- LuAl2Ga2N5 (R3m): LDA calculated Eg 2.41 eV
- Hf₃TaAs (Pm-3m): HSE calculated Eg 0.00 eV
- Sr₂CuO₃ (Immm), -1% isotropic strain within the (010) plane: PBEsol+DMFT calculated Eg 0.00 eV [experiment: unstrained Sr2CuO3 (Immm): optical gap = 1.5 eV (roughly, the absorption edge, at an unstated temperature)]
- ZrSeH₂ (R3m), lattice fixed to that of ZrSH₂: HSEsol calculated Eg 0.71 eV
- Pb₃CdSeTe₃ (Amm2): HSE calculated Eg 1.08 eV
- NaAlAsH (P6₃mc), external pressure of 9 GPa: PBE0 calculated Eg 3.30 eV
- AlB₂P₂Sb (P3m1): r2SCAN+D4 calculated Eg 0.58 eV
- GdCuO2 (P63/mmc), at 1.5 GPa: HSE calculated Eg 3.82 eV
- RbC₂N₂Br (C2/m), -0.75% isotropic strain within the (001) plane: WC calculated Eg 5.36 eV
- kesterite-type MgCu₂SnSe₄, shear strain of +1.5% between the [110] and [001] directions: B3LYP calculated Eg 1.24 eV
- HfPtSe3Te (P3m1), +1.5% biaxial strain in the (0001) plane: mTASK calculated Eg 0.48 eV
- ordered Al₀.₅In₁.₅SiS (C2): GW (G0W0 from PBE) calculated Eg 1.47 eV
- ordered Mg₀.₅Zn₀.₅In₂O₄ (F-43m), -1.5% strain applied along the [111] axis: r2SCANh+SOC calculated Eg 3.05 eV
- antiperovskite Sc3InN (Pm-3m): rMS-RPBEl calculated Eg 0.00 eV
- HfTiPd4Al2 (P-6m2): GGA-PBEsol calculated Eg 0.00 eV
- K2HfBr6 (C2/m), on the lattice of Tl2HfBr6: HSE calculated Eg 4.42 eV
- CaMgAu₂Ga (I-4m2): BEEF-vdW calculated Eg 0.00 eV
- Ti₄CoPd (Cmmm): LAK calculated Eg 0.00 eV
- MgPbSn₂Te₄ (P2/m), +4.5% isotropic strain within the (001) plane: HSE calculated Eg 0.18 eV
- Ca₆Si₂SO (C2/m): HSE calculated Eg 1.15 eV
- Ti₂VSn (P4/mmm): HSE calculated Eg 0.00 eV
- MoGaOBr₄ (C2): rVV10 calculated Eg 0.00 eV
- WSCl4 (P-1), at 1.5 GPa: HISS calculated Eg 3.08 eV
- LaAlTa₂O₈ (Imm2): r2SCAN+D3(BJ) calculated Eg 3.49 eV
- VAu (P4/nmm), external pressure of 4 GPa: LDA calculated Eg 0.00 eV
- Bi2ScAlO6 (R3), +1.5% biaxial strain in the (0001) plane, other dimensions held: GGA-PBEsol calculated Eg 2.92 eV
- SrSi₄O₉ (C2): GW (G0W0 from PBEsol) calculated Eg 7.12 eV
- YCo₂SiAs (I4mm), lattice fixed to that of YCo₂SiP: HISS calculated Eg 0.00 eV
- TiGeO₄ (I-4m2), -1% isotropic strain within the (001) plane: HSE calculated Eg 4.09 eV
- InAl₂P₂As (I-4m2), lattice fixed to that of InAl₂P₂Sb: GGA-PBEsol calculated Eg 1.16 eV
- TiPt2S2Se4 (P3m1), -1% biaxial strain in the (0001) plane: HSE06+D3(BJ) calculated Eg 0.00 eV
- RbLiZrF6 (P312), on the lattice of RbLiTiF6: GW (G0W0 from PBEsol) calculated Eg 11.10 eV